formula  symmetry  system  method  remark  calculated band gap E_g [eV]  measured
YZrCl2  R3m  sheet, 1 layer  DFT (LDA)  -  0.00  -
chalcopyrite CuInS2  I-42d  (110) surface, 3.9 Å film  DFT-r2SCAN  -  1.76  bulk CuInS2 (chalcopyrite, I-42d): band gap 1.53 eV (single crystal, 300 K, spectroscopic ellipsometry)
ordered In0.5Al1.5NAs  Pm, monoclinic  -  DFT-PBE  -  0.00  -
antifluorite Na2S  Fm-3m, cubic  -  LAK  -  3.31  -
C2 Ga1 Ta1(11-20)  R3m, rhombohedral  5.2 Å film  DFT-PBE  doubtful: the gap is so narrow that the bands may be crossed or inverted  0.08  -
ordered PtSe1.75Te0.25  Cm, monoclinic  2D sheet, 1 layer  optB88-vdW  -  0.17  -
Ga1 Na1 O2  -  2D sheet  HSEsol  -  1.82  -
Ba1 Ce1 O6 Sn1 Sr1  Pmmm, orthorhombic  -  PBEsol+U  -  2.91  -
L12 MnPt3  Pm-3m  (111) surface, 20.1 Å film  DFT-PBEsol  -  0.00  -
orthorhombic tridymite (SiO2)  C2221, orthorhombic  -  DFT-PBEsol  -  5.35  SiO2 (quartz, P3121): band gap 9.0 eV (approximate)
InGaAlP3  C2221  (110) surface, 5.3 Å film  HSE06@PBE  -  1.68  -
Hf3 O8 Si1  P-43m, cubic  -  HSE06@PBE  -  6.24  -
ordered CdSe0.125S0.125Te0.75  Cm, monoclinic  -  DFT-PBE  -  0.48  -
Ge4 Ti1 V1(110)  F222, orthorhombic  8.6 Å film  DFT-PBE  -  0.00  -
GeHfO4  Cmmm  -  HSE06@PBE  -  3.26  -
3R-MoSe2  -  2D sheet, 3 layers  DFT-HSE06  -  1.43  MoSe2 (3-layer polytype, R3m): optical gap 1.51 eV (nanostructure, 2 layers, photoluminescence)
S2 Zr1  P63/mmc, hexagonal  2D sheet, 2 layers  PBE+D3(BJ)  -  0.56  bulk S2 Zr1 (phase not stated): band gap 1.68 eV (single crystal, 298 K, indirect, E perpendicular to c, optical transmission)
Ga1 O3 Sc1  Cm, monoclinic  -  DFT-PBE  -  2.74  -
B2 CsCl  -  -  PBE0  -  7.41  band gap 8.3 eV
Cl1 La5 Sn3  P63/mcm, hexagonal  -  WC  -  0.00  -
SnGe2Se3  P3m1  (11-20) surface, 6.0 Å film  DFT-PBEsol  -  0.40  -
orthorhombic MgSiN2  -  -  DFT-HSE06  -  5.36  band gap 5.6 eV (wurtzite-type superstructure, orthorhombic, powder, X-ray absorption and emission spectroscopy)
ordered Ta0.5Nb0.5Sb(010)  Imm2, orthorhombic  9.3 Å film  HSEsol  -  0.00  -
Ga2AlAs3  Imm2  (010) surface, 12.1 Å film  DFT-PBEsol  -  0.84  -